How well do first-principles methods describe Ba3Nb6Si4O26 (P-62m)?

### Volume
| source | value | notes |
|---|---|---|
| DFT-r2SCAN | 14.03 Å³/atom | calculated |
| expt. | 14.19 Å³/atom | diffraction |
| expt. | 14.04 Å³/atom | diffraction |